{"formula": "AlCe", "sg": "Cmcm, orthorhombic", "xc": "BEEF-vdW", "magnetization M [Bohr magnetons per atom]": 0.4, "experimental value": "saturation moment per atom = 0.8 μB (in a saturating field, 2 K, magnetisation at 140 kOe)"}
{"formula": "Hf2MnRh", "sg": "Fm-3m, cubic", "case": "(110) face, 11.2 Å thick film", "xc": "DFT-PBEsol", "magnetization M [Bohr magnetons per atom]": 0.2}
{"formula": "CuF4Pb", "sg": "C2/m, monoclinic", "case": "(100) face, 11.7 Å thick film", "xc": "DFT-PBEsol", "magnetization M [Bohr magnetons per atom]": 0.2}
{"formula": "Pt5Ni4", "sg": "C2/m", "case": "(100) surface, 8.0 Å film", "xc": "r2SCAN+rVV10", "magnetization M [Bohr magnetons per atom]": 0.6}
{"formula": "WCoRh7", "sg": "Fmm2", "xc": "DFT-PBEsol", "magnetization M [Bohr magnetons per atom]": 0.1}
{"formula": "FeZn2", "sg": "Cmcm, orthorhombic", "case": "(001) face, 4.2 Å thick film", "xc": "r2SCAN+rVV10", "magnetization M [Bohr magnetons per atom]": 1.0}
{"formula": "Cu12WZn2", "sg": "C2/m, monoclinic", "xc": "DFT-HSE06", "magnetization M [Bohr magnetons per atom]": 0.1}
{"formula": "NbFeGe", "sg": "Pnma", "case": "(010) surface, 7.6 Å film", "xc": "DFT-HSE06", "magnetization M [Bohr magnetons per atom]": 0.8}
{"formula": "CsCaMnCl6", "sg": "C2", "xc": "HSE12", "magnetization M [Bohr magnetons per atom]": 0.4}
{"formula": "AgAl3Co3Cu", "sg": "P4mm, tetragonal", "xc": "DFT-PBEsol", "magnetization M [Bohr magnetons per atom]": 0.4}
{"formula": "FeMnNi3Pd2Pt", "sg": "Pmmm, orthorhombic", "xc": "DFT-r2SCAN", "magnetization M [Bohr magnetons per atom]": 1.3}
{"formula": "Ta2WMn", "sg": "Fm-3m", "case": "(110) surface, 8.8 Å film", "xc": "DFT-r2SCAN", "magnetization M [Bohr magnetons per atom]": 0.4}
{"formula": "Cs2K2O4Os", "sg": "C2/m, monoclinic", "case": "(010) face, 6.4 Å thick film", "xc": "HISS", "magnetization M [Bohr magnetons per atom]": 0.2}
{"formula": "NiO4V", "sg": "C2/m, monoclinic", "case": "(001) face, 12.0 Å thick film", "xc": "DFT-HSE06", "magnetization M [Bohr magnetons per atom]": 0.2}
{"formula": "Mn5NbV4", "sg": "P4/mmm, tetragonal", "case": "(110) face, 4.1 Å thick film", "xc": "DFT-PBEsol", "remark": "doubtful", "magnetization M [Bohr magnetons per atom]": 0.3}
{"formula": "Pb2FeBiO6", "sg": "C2/m", "case": "(010) surface, 11.3 Å film", "xc": "DFT-PBEsol", "remark": "not the ground state", "magnetization M [Bohr magnetons per atom]": 0.3}
{"formula": "SmCo2Ge2", "sg": "I4/mmm", "xc": "DFT-r2SCAN", "magnetization M [Bohr magnetons per atom]": 1.2}
{"formula": "Ca6O4S4V", "sg": "I4/mmm, tetragonal", "xc": "DFT-PBEsol", "magnetization M [Bohr magnetons per atom]": 0.1}
{"formula": "ZrCoPt2", "case": "(100) film, about 8 Å thick ({110} on the underlying tetragonal axes), with Ir for the outermost Co", "xc": "DFT-HSE06", "magnetization M [Bohr magnetons per atom]": 0.2}
{"formula": "KCrS2", "sg": "P-3m1", "case": "(11-20) surface, 3.6 Å film", "xc": "HSE06+SOC", "magnetization M [Bohr magnetons per atom]": 0.7}
{"formula": "IrCo2Ni", "case": "(11-20) film, about 8 Å thick, with Pt for the outermost Co", "xc": "HISS", "magnetization M [Bohr magnetons per atom]": 1.2}
{"formula": "AgCoCu5", "sg": "R3m, rhombohedral", "xc": "DFT-PBEsol", "magnetization M [Bohr magnetons per atom]": 0.2}
{"formula": "Ba2TiMnSe6", "sg": "P-3m1", "xc": "TM", "magnetization M [Bohr magnetons per atom]": 0.3}
{"formula": "Co2PtNi2", "sg": "I4/mmm", "case": "(110) surface, 5.5 Å film", "xc": "DFT-HSE06", "remark": "doubtful: the run may have ended in a false, metastable or unconverged electronic or spin state", "magnetization M [Bohr magnetons per atom]": 1.3}
{"formula": "GaMnRuTa", "sg": "F-43m, cubic", "case": "(110) face, 4.3 Å thick film", "xc": "DFT-HSE06", "magnetization M [Bohr magnetons per atom]": 0.7}
{"formula": "SmTl3", "sg": "Pm-3m, cubic", "case": "(111) face, 5.5 Å thick film", "xc": "DFT-r2SCAN", "magnetization M [Bohr magnetons per atom]": 1.5}
{"formula": "Pt3Ni7", "sg": "Pmm2", "case": "(110) surface, 4.2 Å film", "xc": "DFT-PBEsol", "magnetization M [Bohr magnetons per atom]": 0.7}
{"formula": "CaClFeO2", "sg": "C2/m, monoclinic", "case": "(100) face, 9.4 Å thick film", "xc": "DFT-HSE06", "remark": "not the ground state", "magnetization M [Bohr magnetons per atom]": 0.8}
{"formula": "Co5Pt2", "sg": "C2/m, monoclinic", "case": "(001) face, 17.1 Å thick film", "xc": "N12", "magnetization M [Bohr magnetons per atom]": 1.3}
{"formula": "CoRu2", "sg": "P-3m1, trigonal", "xc": "DFT-PBEsol", "magnetization M [Bohr magnetons per atom]": 0.3}
{"formula": "BrClITi", "sg": "P2_1/m, monoclinic", "xc": "DFT (LDA)", "remark": "doubtful: the cell's symmetry or starting geometry may have kept it from a lower structure", "magnetization M [Bohr magnetons per atom]": 0.0}
{"formula": "ordered CuFeCoSn1.5Ge0.5", "sg": "Pmm2, orthorhombic", "xc": "DFT-r2SCAN", "magnetization M [Bohr magnetons per atom]": 0.4}